Calculated properties

Compound	Space group	System	Theory	Remark	Result	experimental value
tetragonal zinc difluoride	-	geometry optimized with r2SCAN	r²SCAN with independent particles and G0W0's gap, at 589 nm	-	refractive index 1.47; birefringence 0.0219	refractive index 1.497 (rutile, single crystal)
CdBi2S4	C2/m, monoclinic	-	r²SCAN+rVV10, corrected for spin-orbit coupling	-	energy of formation -0.46 eV/atom	-
Ta2Mn3O8	I4_1/a, tetragonal	geometry: r2SCAN+U	CAM-B3LYP	-	computed least direct gap 6.98 eV	-
Sr3Ga3TaSi2O14	P321	on the r2SCAN+D4 structure	r2SCAN	-	electronic permittivity 3.23	-
bixbyite scandia	-	-	AM05	-	computed least direct gap 3.87 eV	band gap 5.7 eV
Be4Si2O7(OH)2	Cmc21	-	HSEsol	-	elastic constant C33 236 GPa; elastic constant C44 95.0 GPa; elastic constant C66 65.2 GPa	-
C15 Rh2Lu	-	-	B3LYP	-	net moment 0.00 μB/atom	-
TiOCl	Pmmn	-	r2SCAN	-	lattice constant a 3.377 Å; lattice constant b 3.769 Å; lattice constant c 8.314 Å	a = 3.38 Å (single crystal, X-ray diffraction, on the paper's own axes)
CdCl2-type cobalt(II) chloride	-	-	PBEsol	-	spin moment of Co 2.38 μB	ordered moment 3.1 μB (rhombohedral, for Co, neutron diffraction)
lithium hydride (LiH)	Fm-3m, cubic	geometry optimized with r2SCAN	HSE06 with spin-orbit coupling	-	computed least direct gap 3.97 eV	-
MnCu6La4S10	P-1, triclinic	-	PBE+U	-	lattice constant a 6.642 Å; lattice constant b 7.330 Å; lattice constant c 8.863 Å; cell angle α 83.65 degrees; cell angle β 74.28 degrees; cell angle γ 89.81 degrees	-
gadolinium monosilicide (GdSi)	Pnma, orthorhombic	-	HSE06+D3	-	lattice constant a 7.823 Å; lattice constant b 3.809 Å; lattice constant c 5.670 Å	a = 7.973, b = 3.858, c = 5.753 Å (diffraction, on the paper's own axes)
zinc-blende InAs	F-43m	-	optB88-vdW	-	lattice constant a 6.168 Å	a = 6.058 Å (cubic)
α-cobalt	P6_3/mmc, hexagonal	-	PBE	-	volume 10.9 Å³/atom	volume 11.08 Å³/atom (diffraction)
zinc cobaltite (ZnCo2O4)	Fd-3m, cubic	-	r²SCAN+rVV10	-	energy of formation -1.55 eV/atom	-
orthorhombic perovskite sodium manganese trifluoride	-	-	B3LYP	-	volume 13.0 Å³/atom	volume 12.76 Å³/atom (diffraction)
YbNaS2	R-3m, rhombohedral	geometry optimized with r2SCAN	HISS	-	computed least direct gap 2.93 eV	-
Pb2RbCl5	P2_1/c, monoclinic	-	PBE	-	volume 30.4 Å³/atom	-
cubic BZO	Pm-3m, cubic	-	PBE	the highest of several	LO phonon at Γ 662 cm⁻¹	-
In2BP3O12	P6_3/m, hexagonal	-	rev-vdW-DF2	-	lattice constant a 8.205 Å; lattice constant c 7.824 Å	a = 8.17, c = 7.737 Å (293 K, diffraction)
LuFe2O4	R-3m	-	rev-vdW-DF2	-	lattice constant a 3.409 Å; lattice constant c 25.155 Å	a = 3.433 Å ((1,1)-type)
Magnéli phase tetratitanium heptoxide	-	-	LAK	-	energy of formation -3.29 eV/atom	formation enthalpy -3404.5 kJ/mol, or -3.2078 eV/atom (single crystal, 298.15 K, 3rd law equilibria)
cesium hexafluorohafnate (Cs2HfF6)	P-3m1, trigonal	-	PBE+D3	-	lattice constant a 6.434 Å; lattice constant c 5.063 Å	a = 6.39, c = 5 Å (diffraction)
monoclinic zinc tungstate	-	-	SCAN	-	bulk modulus 165 GPa	bulk modulus 145 GPa (wolframite)